When a neutral Cd antisite on the Zn site in ordered Mg$_{0.5}$Cd$_{0.25}$Zn$_{0.25}$O (space group P$\bar{4}$m2) (32-atom simulation cell) is calculated with M06-SX, the calculated max. energy gap near E$_{F}$ is 3.116 eV and the calculated energy of the lowest unoccupied state relative to the highest occupied state is 3.116 eV.
When the (001) surface of BaIr2 (space group P4332) (5.0 Å film) is calculated with DFT-PBEsol, the γ$_{surf}$ is 1.48 J m⁻².
When Te substituting for Bi (site 1 of 2) in BiAs2S4 (space group P1) (1 in 4) is calculated with DFT-r2SCAN, the cell length a is 7.033 Å, the unit-cell parameter b is 7.637 Å, the c is 8.362 Å, the average distance from the dopant site to its 6 nearest neighbors is 3.001 Å and the relative change in volume per atom is 4.365 %.
When Zr3Ti3NbN7 (space group R3m) is calculated with DFT-PBEsol, the formation energy is -1.78 eV atom⁻¹.
We ran r2SCAN+D3(BJ) on a 2D slab of PdP$_{2}$S$_{6}$ (space group C2) (1 monolayer) and found that its conduction band minimum below the vacuum level is 5.50 eV.
We ran DFT-r2SCAN on a neutral Ba vacancy (site 2 of 2) in Ba3MgFe2O9 (space group P-3m1) (30-atom cell) (remark: doubtful: the moment doesn't fit the electron count, so bands are partly filled on this k-mesh) and found that its calculated max. energy gap near E$_{F}$ is 0.302 eV and its calculated energy of the lowest unoccupied state relative to the highest occupied state is 0.000 eV.
When S replacing O (next to 2 B) in YBO$_{2}$Se (space group Cmc2$_{1}$) (1 of 12 replaced) is calculated with BLYP, the calculated max. energy gap near E$_{F}$ is 2.368 eV and the calculated energy of the lowest unoccupied state relative to the highest occupied state is 2.368 eV. Measurements on undoped YBO2Se (Cmc21) find a band gap of 3.45 eV (optical).
When ZrCuGa (space group Pnma) is calculated with DFT-PBEsol, the mean atomic volume is 16.0 Å³ per atom.
We ran DFT (LDA) on Sr replacing U in UReB$_{3}$ (space group P6$_{3}$/mmc) (1 of 6 replaced) and found that its substitutional energy is 3.07 eV.
When a neutral Ge vacancy defect in Sc$_{4}$InGeC$_{2}$ (space group P$\bar{6}$m2) (32-site supercell, all Δμ = 0 relative to the elemental phases) is calculated with optB88-vdW (remark: doubtful: it includes the strain energy of another functional's geometry), the E$_{form}$ is 1.68 eV.
We ran rVV10 on P replacing S (site 2 of 2) in TiSn$_{4}$S$_{2}$Se$_{8}$ (space group P3m1) (1 of 6 replaced) and found that its substitutional energy is 1.65 eV.
When neutral C in an interstitial position in PtZn$_{7}$ (space group Fm$\bar{3}$m) (Zn-rich environment, 32 atoms per supercell) is calculated with DFT-PBEsol, the E$_{form}$ is 3.08 eV.
When neutral N in an interstitial position in TiTaAl$_{4}$ (space group Cmcm) (36-atom simulation cell) is calculated with AM05, the mean density of states in a window of roughly ±0.4 eV centred on E$_{F}$ is 0.466 states/eV per atom.
When the (100) surface of CuZrF6 (space group C2/m) (8.6 Å film) is calculated with DFT-PBEsol, the maximum site-projected spin moment is 0.721 μ_B.
When Pt$_{2}$NiZn (space group I4/mmm) is calculated with DFT (LDA), the mean density of states in a window of roughly ±0.2 eV centred on E$_{F}$ is 1.099 states/eV per atom, the average v$_{F}$ is 2.502 10⁵ m/s, the spin polarisation near the Fermi level is -55.86 % and the maximum site-projected spin moment is 0.645 μ_B.
When Bi replacing Se in GeSe$_{2}$ (space group C2/m) (1 of 24 replaced) is calculated with r2SCAN+D3(BJ), the substitutional energy is 1.67 eV.
When a neutral Ag antisite on the Al site in MgAg$_{6}$Al (space group P4/mmm) (32-site supercell, all Δμ = 0 relative to the elemental phases) is calculated with DFT-r2SCAN, the E$_{form}$ is 0.15 eV.
When Ag replacing Rh (9-fold site) in ZrRhSn (space group P$\bar{6}$2c) (1 of 12 replaced) is calculated with DFT-PBEsol, the mean density of states in a window of roughly ±0.4 eV centred on E$_{F}$ is 0.450 states/eV per atom.
When a (110)-oriented film of BeGeN$_{2}$ (slab thickness of about 7 Å, surface indexed in the ordered cell) is calculated with DFT-HSE06, the conduction band minimum below the vacuum level is 3.57 eV.
We ran revPBE0 on Ba$_{4}$Sr$_{4}$CuAg$_{3}$Sb$_{4}$ (space group P$\bar{4}$3m) and found that its onset energy of strong light absorption (abs. coeff. 10/μm) is 1.464 eV, its spectral reflectance at 589 nm is 78.15 %, its refractive index n (λ = 589 nm) is 1.006, its extinction coefficient at 589 nm is 3.794, its refractive index n (λ = 193 nm) is 1.339 and its extinction coefficient at 193 nm is 2.029.
We ran DFT-r2SCAN on CrTiZrN$_{3}$ (110) (space group I4mm) (8.7-Å-thick slab) and found that its vacuum work function is 2.74 eV.
When Ti$_{12}$Sn$_{3}$Pb (space group Imm2) is calculated with SOGGA11, the calculated band gap is 0.00 eV.
When Ca2La2Pd2CuAg (space group Cm) is calculated with r2SCAN+SOC, the formation energy is -0.51 eV atom⁻¹.
We ran DFT-r2SCAN on MgTaOs$_{2}$ (space group P4/mmm) and found that its stiffness matrix element C33 is 278.6 GPa, its stiffness matrix element C44 is 98.93 GPa, its ν (Hill average) is 0.285, its polycrystalline longitudinal elastic wave velocity v$_{l}$ is 4.721 km s⁻¹, its transverse sound velocity v$_{t}$ of the polycrystalline aggregate is 2.587 km s⁻¹ and its Θ$_{D}$ (elastic) is 344.8 K.